{"formula": "TaTi3C2Ge2", "sg": "Pmm2", "case": "+1.6% uniaxial strain along [001]", "xc": "PET-OMAD-S (machine-learned potential)", "mean atomic volume [A^3/atom]": 14}
{"formula": "PdRh3Ni4As2P2", "sg": "Fmm2", "xc": "DFT-r2SCAN", "mean atomic volume [A^3/atom]": 13}
{"formula": "FeN", "sg": "I4/mmm", "xc": "DFT-PBEsol", "mean atomic volume [A^3/atom]": 8, "measured": "FeN (F-43m): volume = 9.99 Å³/atom (diffraction)"}
{"formula": "Ni4PdAl3", "sg": "P4/mmm", "xc": "DFT-PBEsol", "mean atomic volume [A^3/atom]": 12}
{"formula": "InGaNAs", "sg": "Pmm2", "xc": "PET-OMAD-S (machine-learned potential)", "mean atomic volume [A^3/atom]": 19}
{"formula": "Si5C", "sg": "Fmmm", "xc": "PET-OMAD-S (machine-learned potential)", "mean atomic volume [A^3/atom]": 18}
{"formula": "Ca2MnI6", "sg": "P-31m", "case": "at 2 GPa", "xc": "r2SCAN+rVV10", "mean atomic volume [A^3/atom]": 35}
{"formula": "Ti2Si2WC5", "sg": "P3m1", "xc": "PET-OMat-S (machine-learned potential)", "mean atomic volume [A^3/atom]": 12}